{"formula": "(11-20) hexagonal SrHOCl surface", "sg": "No. 186", "case": "6.2 Å slab", "xc": "DFT-HSE06", "calculated bandgap energy [eV]": 5.51}
{"formula": "(11-20) trigonal SrCa2N2 surface", "sg": "No. 164", "case": "5.9 Å slab", "xc": "PBEsol+D3", "calculated bandgap energy [eV]": 0.51}
{"formula": "orthorhombic magnesium germanium phosphide", "sg": "No. 43", "measured": "MgGeP2 (sphalerite, F-43m): band gap 2.0 eV", "xc": "TASK", "calculated bandgap energy [eV]": 2.21}
{"formula": "(110) tetragonal ordered Ga0.4Al0.6N surface", "sg": "No. 139", "case": "8.2 Å slab", "measured": "Ga0.4Al0.6N (alloy, P63mc): band gap 5.0 eV (film, 10 K, band-edge photoluminescence peak)", "xc": "WC", "calculated bandgap energy [eV]": 1.67}
{"formula": "orthorhombic LaNiRuGe2", "sg": "No. 22", "xc": "DFT-r2SCAN", "calculated bandgap energy [eV]": 0.00}
{"formula": "(10-10) hexagonal MgLaCu surface", "sg": "No. 189", "case": "13.2 Å slab", "xc": "DFT-r2SCAN", "calculated bandgap energy [eV]": 0.00}
{"formula": "PdIn2", "case": "(111) film, about 7 Å thick, with Al for the outermost In", "xc": "DFT-r2SCAN", "calculated bandgap energy [eV]": 0.00}
{"formula": "(11-20) rhombohedral ordered Mg0.25Hg0.25Zn0.5S surface", "sg": "No. 160", "case": "7.8 Å slab", "xc": "DFT-r2SCAN", "calculated bandgap energy [eV]": 2.30}
{"formula": "orthorhombic Ba2SnBi2", "sg": "No. 71", "xc": "HISS", "calculated bandgap energy [eV]": 0.00}
{"formula": "tetragonal YPd6Bi", "sg": "No. 123", "xc": "BEEF-vdW", "calculated bandgap energy [eV]": 0.00}
{"formula": "(110) monoclinic niobium diphosphide surface", "sg": "No. 12", "case": "9.0 Å slab", "xc": "DFT-HSE06", "calculated bandgap energy [eV]": 0.00}
{"formula": "tetragonal praseodymium tetraboride", "sg": "No. 127", "xc": "DFT-HSE06", "calculated bandgap energy [eV]": 0.00}
{"formula": "RuIr4", "sg": "I4/m", "case": "(110) surface, 8.5 Å film", "xc": "DFT-HSE06", "calculated bandgap energy [eV]": 0.00}
{"formula": "In2AlPAs2", "sg": "Pm", "xc": "rev-vdW-DF2", "calculated bandgap energy [eV]": 0.34}
{"formula": "monoclinic ordered GaP0.6As0.4", "sg": "No. 8", "measured": "GaP0.6As0.4 (alloy, F-43m): band gap 2.1 eV (300 K)", "xc": "DFT-PBEsol", "calculated bandgap energy [eV]": 1.19}
{"formula": "orthorhombic RbGa2F7", "sg": "No. 65", "xc": "AM05", "calculated bandgap energy [eV]": 3.87}